Task: estimate the optB86b-vdW result for CdI2-type FeI2 (remark: in its own antiferromagnetic order).
Answer: magnetic moment 0.0 μB/atom

Q: What does LDA give for TiCoSn in F-43m?
A: The volume per atom is 16 Å^3/atom.
In the lab, it shows a volume of 17.97 Å³/atom (diffraction).

Q: What does revPBE give for CsCl-type GdRh?
A: The Gd spin moment is 6.97 μ_B and the Rh spin moment is 0.09 μ_B.

Task: estimate the HSE06+D3 result for RuO2 in P42/mnm (remark: the highest of several in any direction).
Answer: LO phonon frequency at Γ 810 cm^-1